compound; space group; case; experiment; method; remark; result
Ge2BiSb3Te8; C222; -; -; PBEsol; -; energy of formation -0.01 eV/atom
ZrSeTe; -; sheet; -; PBE; -; work function 4.87 eV
LiLaSn2O6 (lithium lanthanum tin oxide); Pmm2; -; -; LAK; doubtful; hole mass (harmonic mean over directions) 1.937 m_e
PdPt3 intermetallic; Pm-3m; -; -; PBE; -; "lattice constant a 3.957 Å; density 18.53 g/cm³; mean distance to the nearest neighbour 2.798 Å; shortest distance from Pt to its first shell of neighbours 2.798 Å; longest distance from Pt to its first shell of neighbours 2.798 Å"
Tm2Mn3Rh9As7 (thulium manganese rhodium arsenide); P-6; -; -; PBE; -; volume 15.9 Å³/atom
AuInO2 (gold indium oxide); R-3m; -1% uniaxial strain along [11-20]; -; PET-MAD-S 1.6 (machine-learned potential); -; volume 14.7 Å³/atom
SnSi6C7; R3m; +2% biaxial strain in the (0001) plane, other dimensions held; -; PET-OMat-S (machine-learned potential); -; "energy relative to the unstrained cell 13.12 meV/atom; mean in-plane stress, positive in tension 8.941 GPa"
ZnS3 (zinc sulfide); Pmm2; on the lattice of MgS3; -; PBE; doubtful; "density of states within about 0.2 eV of the Fermi level 0.196 states/eV per atom; mean Fermi velocity 11.37 10⁵ m/s"
YGa3N4 (yttrium gallium nitride); Cmmm; -; -; PBE; -; "density 6.623 g/cm³; mean distance to the nearest neighbour 2.146 Å; lattice constant a 6.334 Å; lattice constant b 8.712 Å; lattice constant c 3.218 Å; mean distance from the Ga site to its 6 nearest neighbours 2.203 Å"
ordered Sc0.25Ga0.25Al0.5N; Pm; -; -; MACE-MPA-0 (machine-learned potential); without LO-TO splitting; top optical phonon 702 cm-1
PtZrTiS6 (platinum zirconium titanium sulfide); -; 2D sheet, +3% biaxial strain in its plane; -; PBE+SOC; -; electron affinity 5.36 eV
ordered PbZr0.5Ti0.5O3; Amm2; -; -; HSE06; -; calculated band gap 3.66 eV
TiAl; P-6m2; +2% biaxial strain in the (0001) plane; -; PBE; -; lowest optical phonon at the zone centre (negative if imaginary) 181.8 cm⁻¹
GeSb2Te4; R3m; -; -; rev-vdW-DF2; doubtful: the gap is so narrow that the bands may be inverted; mean electron mass 0.12 m_e
ordered Sn0.75Si0.25; P3m1; -; -; LDA; -; density of states within about 0.2 eV of the Fermi level 0.106 states/eV per atom
SrPbTi2O6 (strontium lead titanium oxide); I-42m; +0.5% biaxial strain in the (001) plane; -; PBE; doubtful; hole mass (harmonic mean over directions) 1.093 m_e
ordered Ga0.75Al0.25Sb0.25As0.75; Cm; -; -; PBE+D3(BJ); doubtful: it includes the strain energy of another functional's geometry; energy of formation -0.25 eV/atom
ZrTaTi2Si4 (zirconium tantalum titanium silicide); Pmmm; -; -; PBEsol; -; density of states within about 0.2 eV of the Fermi level 0.537 states/eV per atom
GeSnSe4; -; sheet, +0.8% biaxial strain in its plane; -; LDA; -; "energy relative to the unstrained cell 1.292 meV/atom; mean in-plane stress, positive in tension 0.738 N/m"
rhombohedral bismuth ferrite; R3c; -; -; r²SCAN; doubtful; hole mass (harmonic mean over directions) 1.357 m_e
CuCo2Ge2 (copper cobalt germanide); Pmma; -1.6% biaxial strain in the (100) plane; -; PBE; -; "longest distance from Ge to its first shell of neighbours 2.628 Å; strain normal to the (100) plane 1.237 %"
SiCO4; P21; -; -; PBE+D3; -; volume 10.0 Å³/atom
B2 TiRu; Pm-3m; -; volume 14.42 Å³/atom (diffraction); r²SCAN; -; volume 14.5 Å³/atom
Hf2ZrTaO8; Amm2; -; -; PBEsol; doubtful; density of states within about 0.4 eV of the Fermi level 0.325 states/eV per atom